DFT results

crystal & symmetry & case & method & remark & result & experimental value \\
\hline
MnCoGe & #62 & - & DFT (PBE) & - & magnetic moment 1.24 μ_B/atom & net moment = 1.29 μB/atom \\
SrAg2Sn2 & I4/mmm & - & DFT (PBE) & - & heat of formation -0.36 eV/atom & - \\
InHfF7 & Amm2 & - & hybrid DFT (HSE06) & - & theoretical Eg^dir 7.22 eV; density 4.83 g/cm³; formation energy with respect to competing phases 33 meV per atom & - \\
MnO2 (manganese(IV) oxide) & #87 & element: Li & r²SCAN+U & - & mean binding energy of lithium in the interstices 3.14 eV/atom; mean lithium intercalation potential 3.14 V; relative volume change on filling with lithium 8.4 %; incorporated Li content x (atoms/f.u.) 0.5; energy above the convex hull of competing phases when fully loaded with lithium 59 meV per atom & - \\
Rb2CuRhI6 & #225 & - & r²SCAN+rVV10 & - & density 5.40 g/cm³; formation energy with respect to competing phases 97 meV per atom; atomisation energy per atom 2.80 eV/atom & - \\
Zr2Os3Si & #194 & without spin polarization & DFT (PBE) & - & heat of formation -0.50 eV/atom & - \\
Ca2N (calcium subnitride) & #166 & - & r²SCAN+rVV10 & - & atomic volume 23.7 Å³ per atom & volume = 24.02 Å³/atom (298 K, diffraction) \\
FeCrVO7 & P-1 & - & r²SCAN+U & the magnetic order is undecided & largest local moment 3.98 μ_B; saturation magnetic polarisation Js 0.00 T; energy advantage of parallel spin alignment over the best alternative arrangement -5 meV per magnetic atom & - \\
Ca5Cu2S4 & #166 & - & DFT (r2SCAN) & - & theoretical bandgap energy 0.00 eV & - \\
Cu3Au-type La3In & - & compare: elements & DFT (PBEsol) & - & Eg (PBEsol) 0.00 eV & band gap = 0 eV (a metal, no gap) \\
Cs2NaMnCl6 & #139 & - & r²SCAN+rVV10 & - & density 3.42 g/cm³; atomisation energy per atom 3.41 eV/atom & - \\
CsCu3Te2 & C2/m & - & r²SCAN+rVV10 & - & O2 uptake by weight in the first reaction step 1.7 % & - \\